Calculated properties

D022 TiAl3
functional: DFT-HSE06
mean density of states in a window of roughly ±0.4 eV centred on EF: 0.346 states/eV per atom
max. Γ phonon freq. (computed cell): 360.8 cm⁻¹

cubic BAs, uniaxial [001] strain of -1.5%
functional: r2SCAN+D3(BJ)-ATM
computed bandgap: 1.1 eV
observed: unstrained BAs (zincblende, F-43m): band gap = 1.82 eV

SrPbCu2P2 (space group P-3m1)
functional: BEEF-vdW
mean density of states in a window of roughly ±0.2 eV centred on EF: 0.234 states/eV per atom

AsPO4 (space group Cmcm)
functional: DFT-HSE06
theoretical density: 3.461 g/cm³
nearest-neighbor distance averaged over all atoms: 1.590 Å
cell parameter a: 6.591 Å
cell parameter along the b axis: 6.480 Å
unit cell dimension c: 7.635 Å
mean bond length between the As site and its 8 nearest neighbours: 2.410 Å

tetradymite Bi2Te2S, uniaxial [11-20] strain of -3%
functional: r2SCAN+rVV10
unit cell dimension c: 30.82 Å
theoretical density: 7.442 g/cm³
nearest-neighbor distance averaged over all atoms: 3.000 Å
min. Te–1NN distance: 3.018 Å
longest center-to-vertex distance in the Te coordination polyhedron: 3.030 Å
mean transverse strain ε_trans: 0.958 %
observed: unstrained Bi2Te2S (tetradymite, R-3m): a = 4.238, c = 29.589 Å, density = 7.3 g/cm³

TiNb2Ru3 (space group P4/mmm)
functional: optB86b-vdW
mean density of states in a window of roughly ±0.4 eV centred on EF: 0.926 states/eV per atom

AgBr3 (space group R-3m)
functional: DFT-HSE06
computed bandgap: 1.5 eV

ordered RaSr0.5Ca0.5Br4 (space group C2/m), uniaxial [010] strain of +3%
functional: MS-PBEl
computed bandgap: 4.7 eV

Ti3W (space group Pm-3n)
functional: DFT (LDA)
average volume per atom: 16 Å³ per atom

W2TiMoTe8 (space group P-6m2)
functional: HISS
remark: doubtful
computed direct band gap: 1.003 eV

CdZrO3 (space group Pnma)
functional: GW (G0W0@r2SCAN)
computed bandgap: 4.0 eV

PbSn4Te5 (space group R-3m)
functional: DFT (LDA)
average volume per atom: 31 Å³ per atom

ordered Ga0.8Al0.2N (space group I-4m2), in the unit cell of In4AlN5
functional: DFT-HSE06
computed direct band gap: 1.552 eV
observed: Ga0.8Al0.2N (alloy, P63mc): optical gap = 3.88 eV (film, n-type, on sapphire, from transmission cut-off near 320 nm, nominal composition, optical transmission)

CsRbSe (space group F-43m)
functional: BEEF-vdW
average volume per atom: 50 Å³ per atom

Au3Sb (space group I4/mmm)
functional: DFT-r2SCAN
heat of formation: 0.1 eV/atom

HInS2 (space group R3m)
functional: DFT-HSE06
heat of formation: -0.4 eV/atom

SrCaPtCu (space group F-43m)
functional: DFT-r2SCAN
average volume per atom: 23 Å³ per atom

Hf2Ti3VIn2C2 (space group Fmmm)
functional: DFT-HSE06
computed bandgap: 0.0 eV

AlSeCl (space group P3m1)
functional: HSE06+D3
computed bandgap: 4.6 eV

2H-Si, biaxially strained by +2% in the (11-20) plane, cell otherwise fixed
functional: CAM-B3LYP
computed bandgap: 3.7 eV
observed: unstrained Si (4-layer polytype, P63/mmc): band gap = 1.2 eV (optical transmission)

ZnNi2V2O8 (space group Cmce)
functional: DFT-r2SCAN
heat of formation: -2.0 eV/atom

Pt2AgZn (space group P4/mmm)
functional: DFT-PBEsol
remark: without LO-TO splitting
highest Γ-point phonon frequency: 223 cm⁻¹

BaZnGe (space group P4/nmm)
functional: DFT-r2SCAN
cell parameter a: 4.558 Å
unit cell dimension c: 7.659 Å
theoretical density: 5.746 g/cm³
nearest-neighbor distance averaged over all atoms: 2.900 Å
average bond length from Zn to its 4 closest atoms: 2.695 Å

RbO2Cl (space group Cmcm), in the unit cell of CsO2Cl
functional: DFT-r2SCAN
remark: doubtful: two programs disagree under PBEsol
εs: 9

ScZn2NiB (space group P4/mmm)
functional: SevenNet-0 (machine-learned potential)
heat of formation: -0.2 eV/atom

Hf2TiGeO8 (space group Cmm2)
functional: mBJ
computed bandgap: 3.4 eV

KFeO6Cl (space group P312)
functional: DFT-HSE06
heat of formation: -0.3 eV/atom

Rb2HfCl4Br2 (space group I4/m)
functional: DFT-r2SCAN
remark: without LO-TO splitting
highest Γ-point phonon frequency: 313 cm⁻¹

Ba4PI2Br3 (space group Cm)
functional: DFT-PBEsol
heat of formation: -1.9 eV/atom

ordered AlP0.4As0.6 (space group I-4m2), at 3 gigapascals
functional: DFT-PBEsol
average volume per atom: 21 Å³ per atom

Cd4Zn3S5Te2 (space group R3m), biaxial ε∥ = +1%, (0001) plane
functional: Stillinger-Weber (force field)
average volume per atom: 25 Å³ per atom

Ti6O (space group P-31m), biaxially strained by +2% in the (11-20) plane, cell otherwise fixed
functional: DFT-PBEsol
lowest Γ-point phonon frequency excluding acoustic modes (imaginary reported as negative): 138.6 cm⁻¹